Calculated properties

## YSiGe (P6/mmm, no. 191), 1 + 1 superlattice
DFT (r2SCAN) results
volume per atom: 20.4 Å3/atom

## NbPd₄ (I4/m, no. 87)
DFT-PBEsol results
volume per atom: 14.9 Å3/atom

## Rb2ZrBr6 (Fm-3m)
DFT (LDA) results
volume per atom: 29.5 Å3/atom

## Y₃GaN (Pm-3m, no. 221)
DFT (r2SCAN) results
volume per atom: 21.3 Å3/atom

## BaSrAu2Si2 (P-6m2), 2 + 2 superlattice
DFT (r2SCAN) results
volume per atom: 25.8 Å3/atom

## tetragonal scheelite BiVO₄ (I4₁/a, no. 88)
DFT-PBEsol results
volume per atom: 12.6 Å3/atom
expt.: BiVO4 (Pbcn): volume 13.51 Å³/atom (diffraction)

## SrCeN₂ (R-3m, no. 166)
PET-OMat-S+D3(BJ) (machine-learned potential) results
volume per atom: 16.9 Å3/atom
expt.: volume 17.00 Å³/atom (diffraction)

## Ti3GeN (Cmcm)
SevenNet-0 (machine-learned potential) results
volume per atom: 13.7 Å3/atom